First-principles data

At the HSEsol level, the (001) surface of β-TaNO (space group P21/c) (7.6 Å film) shows a computed band gap of 2.87 eV. In experiments on bulk TaNO (P21/c), the band gap is 2.4 eV. According to r²SCAN, Pb substituting for Al in ScAlO3 (space group R3c) (25% Pb) has a cell parameter a of 5.200 Å, a lattice parameter c of 13.95 Å, a doped-site bond distance d<sub>avg</sub>, averaged over the 6 nearest neighbours of 2.325 Å and a relative change in mean atomic volume of 11.62 %. According to vdW-DF-cx, an As-on-Te substitution (As<sub>Te</sub>) in magnesium telluride (MgTe) (space group Cmc2<sub>1</sub>) (under +1.5% of biaxial strain in the (10-10) plane, 1 in 16) has a computed largest energy gap near the Fermi level of 2.123 eV and a computed energy separation between the highest filled and lowest empty states of 0.062 eV. When undoped MgTe (F-43m) is measured, the band gap is 3.6 eV. At the WC level, the (010) surface of IrPtSi2 (space group P21/m) (7.1 Å film) shows a DOS near E<sub>F</sub> (about ±0.2 eV) of 0.438 states/eV per atom.